Computed values

Crystal	Space group	Theory	Remark	B0 [GPa]	observed
NiPtCo2	Pmmm	PET-OMat-S (machine-learned potential)	-	180	-
AlLaK2Te4	C2/m	MACE-MPA-0+D3(BJ) (machine-learned potential)	-	31	-
AlCuHf	F-43m	GGA-PBEsol	doubtful	140	-
face-centered cubic Pt	-	GGA-PBE	-	249	bulk modulus = 278.3 GPa (300 K)
Zr2SrBaO6	P4/mmm	r²SCAN	-	165	-
WZr	Cmmm	EAM (force field)	-	171	-
rock-salt LaTe	-	LDA	-	67	bulk modulus = 60.6 GPa
ReMo2NbS8	Imm2	PET-MAD-S 1.6+D3(BJ) (machine-learned potential)	-	58	-